When MnIrCoGe in F-43m is calculated with LDA, the mean atomic volume is 12.5 A^3/atom.
When orthorhombic Zn3TeS2 in I212121, orthorhombic ((001) in-plane biaxial strain of +3%) is calculated with MACE-MPA-0 (machine-learned potential), the mean atomic volume is 21.7 A^3/atom.
When tetragonal TaNi2Si2 in I4/mmm, tetragonal is calculated with PET-OMat-S (machine-learned potential), the mean atomic volume is 12.9 A^3/atom.
When monoclinic SnGeSe4 in C2, monoclinic ([100] axis strained uniaxially by -1%) is calculated with r2SCANh, the mean atomic volume is 30.0 A^3/atom.
We ran PBEsol on tetragonal Ga5P4As in I-4m2, tetragonal and found that its mean atomic volume is 20.6 A^3/atom.
We ran PBEsol on tetragonal Zr4RuRh in P4/mmm, tetragonal and found that its mean atomic volume is 18.5 A^3/atom.
We ran r2SCAN+D3(BJ) on trigonal P2Se3 in P-3m1, trigonal and found that its mean atomic volume is 21.0 A^3/atom.
We ran optB88-vdW on Ti3Fe in Immm and found that its mean atomic volume is 14.7 A^3/atom.
We ran r2SCAN+D3(BJ) on orthorhombic Ta6Te3S in Amm2, orthorhombic ([010] axis strained uniaxially by -3%) and found that its mean atomic volume is 21.1 A^3/atom.
When unstrained V3Ir (Pm-3n) is measured, the volume is 13.70 Å³/atom (diffraction). We ran r2SCAN+SOC on A15 V3Ir in Pm-3n, cubic ([001] axis strained uniaxially by +1.5%) and found that its mean atomic volume is 13.6 A^3/atom.
Experimentally, Cu2O (Pn-3m) has a volume of 12.96 Å³/atom (diffraction). We ran LDA+U on cuprite Cu2O and found that its mean atomic volume is 11.9 A^3/atom.
We ran PBEsol on rhombohedral Lu4S in R-3m, rhombohedral and found that its mean atomic volume is 24.9 A^3/atom.
We ran HSE06+D3(BJ) on rhombohedral Cu2SnCl6 in R3, rhombohedral and found that its mean atomic volume is 22.5 A^3/atom.
When orthorhombic In3AlP3As in Amm2, orthorhombic ((010) in-plane biaxial strain of +2.4%) is calculated with CHGNet 0.3.0 (machine-learned potential), the mean atomic volume is 25.9 A^3/atom.
When rhombohedral KClF2 in R-3m, rhombohedral is calculated with r2SCAN, the mean atomic volume is 22.9 A^3/atom.
When cubic YSn3Sb4 in Pm-3m, cubic is calculated with vdW-DF2, the mean atomic volume is 33.9 A^3/atom.